DFT results

Formula  Symmetry  Functional  Remark  Computed band gap [eV]  expt.
Pb2SSe  R-3m  HSE  -  0.82  PbS0.5Se0.5 (alloy, Fm-3m): band gap 0.33 eV (300 K)
AgBiBr6Cs2 double perovskite  -  HSE  -  2.07  band gap 2.12 eV (cubic double perovskite, single crystal, 300 K, UV-visible absorption)
MgBeSn2P4  I-4  DD-r2SCANH with spin-orbit coupling  -  1.98  -
AgGaGe2Se6  Cc  HSE  -  2.21  AgGaGe2Se6 (phase not stated): optical gap 2.29 eV (single crystal, 150 K)
CuGaTe4Zn2  I-42m  DD-r2SCANH with spin-orbit coupling  -  1.56  -
Li4O4Ti  Cmcm  HSE  -  6.46  -
MoPZr  P4/nmm  r²SCAN  -  0.00  -
ilmenite-type AsLiO3  R-3  an optimally tuned hybrid with spin-orbit coupling  -  6.94  -
MoSe16W7  P-6m2  HSE  -  1.50  -
Al14O33Sr12  P1  HSE  -  4.08  -
AgCdTe3Tl  Cm  r²SCAN  -  0.00  -
AgInMg2Te4  I-42m  DD-RSH-CAM with spin-orbit coupling  -  2.27  -
CaO11Zr5  Cmcm  HSE  -  5.46  -
Cd2CuGaTe4  I-42m  HSEsol  -  1.34  -
Sr2Ho3Se6  C2/m  r2SCAN+rVV10  4f levels left out  0.00  -
Ga2GeSe  I-42d  HSE  -  1.10  -
Pt5Se2  C2/c  r²SCAN  -  0.00  -
chalcopyrite AlCuS2  -  HSE06+D3  -  3.13  band gap 3.58 eV (single crystal, A exciton series limit, low temperature, exciton reflectivity)
BiTeTl3  P2_1/m  r²SCAN  -  0.00  -
L-FMg2N  -  HSE  -  3.60  -
Cu2Se4SiSr  I222  HSE  -  1.30  -
Ga2Zn  Fddd  r2SCAN+rVV10  -  0.00  -
rock-salt MgS  Fm-3m  HSE  -  3.82  -
S5Sc4Se  C2/m  r²SCAN  -  0.44  -